First-principles data

ZrCu2MgC2 [P4/mmm, tetragonal] was studied in DFT-PBE, where its unit-cell parameter a equals 4.634 angstrom and its lattice constant c equals 3.778 angstrom.
GaTlSeTe [P-6m2, hexagonal] was studied in PBE+D3(BJ), where its unit-cell parameter a equals 4.136 angstrom and its lattice constant c equals 16.30 angstrom.
Tl2Ti2AsPSe10 [Cm] was studied in rev-vdW-DF2, where its unit-cell parameter a equals 18.45 angstrom, its lattice constant b equals 7.292 angstrom, its lattice constant c equals 6.618 angstrom, its mass density equals 5.285 g cm⁻³, its average nearest-neighbor distance ⟨dNN⟩ equals 2.452 angstrom and its angle β between the conventional lattice vectors a and c equals 98.83 °.
Within DFT-PBE, a thin film exposing the (10-11) face of Ni3S2 (nickel subsulfide) (with a thickness of about 8 Å) is found to have a unit-cell parameter a of 5.725 angstrom, a lattice constant b of 5.790 angstrom, an average nearest-neighbor distance ⟨dNN⟩ of 2.223 angstrom and a thickness between the outermost atoms of 6.163 angstrom.
Within r2SCAN+rVV10, ordered MoTe1.5S0.5 [Cm, monoclinic] is found to have a unit-cell parameter a of 28.59 angstrom, a lattice constant b of 3.443 angstrom, a lattice constant c of 5.954 angstrom and an angle β between the conventional lattice vectors a and c of 101.3 °.
ordered Ta0.5Nb0.5P [Imm2, orthorhombic] was studied in DFT-PBE, where its unit-cell parameter a equals 3.333 angstrom, its lattice constant b equals 3.346 angstrom and its lattice constant c equals 11.42 angstrom.
Within DFT-PBEsol, Mg substituting for In in D019 Ti3In [P63/mmc] (1 in 6) is found to have a unit-cell parameter a of 5.836 angstrom, a lattice constant c of 4.731 angstrom, a doped-site bond distance d_avg, averaged over the 12 nearest neighbours of 2.917 angstrom and a volumetric strain based on volume per atom of 0.055 %.
Cadmium substituting for aluminum (Cd_Al) in ordered Sc0.5Al0.5N [C2/m, monoclinic] (biaxial ε∥ = +1% in (11-20) ({110} in cubic indices), 25% Cd) was studied in DFT-PBE, where its unit-cell parameter a equals 5.349 angstrom, its lattice constant b equals 3.152 angstrom, its lattice constant c equals 5.300 angstrom, its doped-site bond distance d_avg, averaged over the 6 nearest neighbours equals 2.259 angstrom and its volumetric strain based on volume per atom equals 3.580 %.
Bi substituting for V in rutile VO2 [P42/mnm] (12.5% Bi) was studied in DFT-PBEsol, where its unit-cell parameter a equals 4.601 angstrom, its lattice constant c equals 2.925 angstrom, its doped-site bond distance d_avg, averaged over the 6 nearest neighbours equals 2.229 angstrom and its volumetric strain based on volume per atom equals 7.017 %.
Ge3SiO8 [P2/m] was studied in DFT-PBE, where its unit-cell parameter a equals 4.419 angstrom, its lattice constant b equals 2.852 angstrom, its lattice constant c equals 8.863 angstrom, its mass density equals 5.560 g cm⁻³, its average nearest-neighbor distance ⟨dNN⟩ equals 1.854 angstrom and its angle β between the conventional lattice vectors a and c equals 90.40 °.
Within DFT (LDA), Fe3Mn [P-6m2, hexagonal] is found to have a unit-cell parameter a of 2.416 angstrom and a lattice constant c of 7.648 angstrom.
Within DFT-PBE, phosphorus substituting for germanium (P_Ge) (next to 4 Pb) in Pb2SnCGe2 [P3m1, trigonal] (12.5% P substitution) is found to have a unit-cell parameter a of 4.241 angstrom, a lattice constant c of 10.56 angstrom, a doped-site bond distance d_avg, averaged over the 4 nearest neighbours of 2.716 angstrom and a volumetric strain based on volume per atom of -0.428 %.
PtTe [R-3m, rhombohedral] was studied in rev-vdW-DF2, where its unit-cell parameter a equals 3.992 angstrom, its lattice constant c equals 20.13 angstrom, its mass density equals 11.58 g cm⁻³, its average nearest-neighbor distance ⟨dNN⟩ equals 2.622 angstrom and its mean interlayer d-spacing equals 6.709 angstrom. Experimentally, it has a = 3.961, c = 19.815 Å (ZrCl-type rhombohedral, 200 K, hexagonal setting, single crystal x-ray diffraction).
Bismuth substituting for sulfur (Bi_S) (site 4 of 7) in ordered Hg0.5Zn0.5S0.875Se0.125 [P3m1, trigonal] (14.3% Bi substitution) was studied in DFT-PBE, where its unit-cell parameter a equals 4.036 angstrom, its lattice constant c equals 28.23 angstrom, its doped-site bond distance d_avg, averaged over the 4 nearest neighbours equals 2.938 angstrom and its volumetric strain based on volume per atom equals 4.423 %.
Within DFT-PBEsol, La substituting for Hf in HfWO4 [P4/mmm] (1 in 4) is found to have a unit-cell parameter a of 3.575 angstrom, a lattice constant c of 4.947 angstrom, a doped-site bond distance d_avg, averaged over the 8 nearest neighbours of 2.379 angstrom and a volumetric strain based on volume per atom of 3.804 %.
Within DFT-PBE, niobium substituting for zirconium (Nb_Zr) in ordered Zr0.5Ti0.5N [C2/m, monoclinic] (12.5% Nb substitution) is found to have a unit-cell parameter a of 10.38 angstrom, a lattice constant b of 3.128 angstrom, a lattice constant c of 5.435 angstrom, a doped-site bond distance d_avg, averaged over the 6 nearest neighbours of 2.231 angstrom and a volumetric strain based on volume per atom of -0.864 %.
Within DFT-PBE, TiO2 (titanium dioxide) [Pnma, orthorhombic] is found to have a unit-cell parameter a of 5.983 angstrom, a lattice constant b of 3.773 angstrom and a lattice constant c of 9.064 angstrom.
Re3As2S3 [P-62m, hexagonal] was studied in DFT-PBEsol, where its unit-cell parameter a equals 6.942 angstrom and its lattice constant c equals 3.027 angstrom.
HfTeS2 [P21/m, monoclinic] was studied in PBE+D3(BJ), where its unit-cell parameter a equals 5.053 angstrom, its lattice constant b equals 3.707 angstrom, its lattice constant c equals 9.595 angstrom, its mass density equals 7.001 g cm⁻³, its average nearest-neighbor distance ⟨dNN⟩ equals 2.580 angstrom and its angle β between the conventional lattice vectors a and c equals 102.3 °.
Within DFT-PBEsol, tin substituting for niobium (Sn_Nb) (14-fold site) in Mo4Nb2Ti [Cm, monoclinic] (1/8 substitution) is found to have a unit-cell parameter a of 4.545 angstrom, a lattice constant b of 3.164 angstrom, a lattice constant c of 15.82 angstrom, a doped-site bond distance d_avg, averaged over the 14 nearest neighbours of 2.994 angstrom and a volumetric strain based on volume per atom of 0.707 %.
Bismuth substituting for silicon (Bi_Si) (site 4 of 4) in TiSiC2 [P3m1, trigonal] (1/12 substitution) was studied in DFT-r2SCAN, where its unit-cell parameter a equals 3.217 angstrom, its lattice constant c equals 21.45 angstrom, its doped-site bond distance d_avg, averaged over the 4 nearest neighbours equals 2.270 angstrom and its volumetric strain based on volume per atom equals 2.651 %.
Within rev-vdW-DF2, niobium substituting for molybdenum (Nb_Mo) (next to 6 Se) in MoSeTe [P-6m2, hexagonal] (1/8 substitution) is found to have a unit-cell parameter a of 3.430 angstrom, a lattice constant c of 13.46 angstrom, a doped-site bond distance d_avg, averaged over the 6 nearest neighbours of 2.599 angstrom and a volumetric strain based on volume per atom of 0.180 %.
Ge substituting for Si in La2SiO5 [P21/c] (1 in 4) was studied in DFT-PBEsol, where its unit-cell parameter a equals 9.335 angstrom, its lattice constant b equals 7.511 angstrom, its lattice constant c equals 6.990 angstrom, its doped-site bond distance d_avg, averaged over the 4 nearest neighbours equals 1.758 angstrom and its volumetric strain based on volume per atom equals 0.945 %.
Within DFT-PBEsol, gallium substituting for silicon (Ga_Si) (site 9 of 9) in ordered Ge0.25Si0.75 [P3m1, trigonal] (11.1% Ga substitution) is found to have a unit-cell parameter a of 3.864 angstrom and a lattice constant c of 19.52 angstrom.
Within DFT-r2SCAN, gallium substituting for germanium (Ga_Ge) in A15 Mo3Ge (1/8 substitution) is found to have a unit-cell parameter a of 4.940 angstrom, a doped-site bond distance d_avg, averaged over the 12 nearest neighbours of 2.763 angstrom and a volumetric strain based on volume per atom of 0.015 %.
Ta (tantalum) [Im-3m, cubic] was studied in DFT-PBEsol, where its unit-cell parameter a equals 3.280 angstrom, its mass density equals 17.03 g cm⁻³, its average nearest-neighbor distance ⟨dNN⟩ equals 2.841 angstrom and its average distance from Ta to its 8 nearest neighbors equals 2.841 angstrom. Experiment gives Ta (Im-3m) a = 3.303 Å (diffraction) and a density of 16.69 g/cm³ (298 K).
Tin substituting for antimony (Sn_Sb) in ordered GaP0.5Sb0.5 [P-4m2, tetragonal] (12.5% Sn substitution) was studied in DFT-PBE, where its unit-cell parameter a equals 4.126 angstrom, its lattice constant c equals 5.906 angstrom, its doped-site bond distance d_avg, averaged over the 4 nearest neighbours equals 2.602 angstrom and its volumetric strain based on volume per atom equals -0.104 %.
brannerite-type cadmium metavanadate [C2/m, monoclinic] was studied in DFT-PBEsol, where its unit-cell parameter a equals 9.367 angstrom, its lattice constant b equals 3.535 angstrom, its lattice constant c equals 6.935 angstrom, its mass density equals 4.885 g cm⁻³, its average nearest-neighbor distance ⟨dNN⟩ equals 1.778 angstrom and its angle β between the conventional lattice vectors a and c equals 113.3 °. Experiment gives it a = 9.37, c = 6.955 Å (powder X-ray diffraction, on the paper's own axes) and a density of 4280 kg/m³, or 4.28 g/cm³.
Bi2Al4O9 [Pbam] was studied in DFT-PBEsol, where its unit-cell parameter a equals 7.693 angstrom, its lattice constant b equals 8.151 angstrom and its lattice constant c equals 5.708 angstrom. When it is measured, a = 7.722, b = 8.112, c = 5.703 Å (diffraction, on the paper's own axes).
Ca2AsH [P4/mmm, tetragonal] was studied in DFT-PBEsol, where its unit-cell parameter a equals 4.702 angstrom and its lattice constant c equals 3.841 angstrom.
Within DFT-PBE, arsenic substituting for selenium (As_Se) in CrAgSSe [R3m, rhombohedral] (1/7 substitution) is found to have a unit-cell parameter a of 3.630 angstrom, a lattice constant c of 20.86 angstrom, a doped-site bond distance d_avg, averaged over the 6 nearest neighbours of 2.573 angstrom and a volumetric strain based on volume per atom of -0.556 %.
Within DFT-PBEsol, CaMnO3 [Pnma] (remark: not the ground state) is found to have a unit-cell parameter a of 5.279 angstrom, a lattice constant b of 7.402 angstrom, a lattice constant c of 5.217 angstrom, a mass density of 4.660 g cm⁻³, an average nearest-neighbor distance ⟨dNN⟩ of 1.975 angstrom and a shortest interatomic distance of 1.892 angstrom. In the lab, it shows a = 5.282, b = 7.457, c = 5.267 Å (orthorhombic perovskite, powder, Pnma setting, X-ray diffraction refinement, on the paper's own axes).